First-principles data

| Formula | Space group | Functional | ΔEf [eV/atom] | measured |
|---|---|---|---|---|
| MnCo2Ge | Fm-3m | GGA-PBEsol | -0.26 | formation enthalpy -127 kJ/mol (give or take 0.031, at 298 K, by direct synthesis calorimetry) |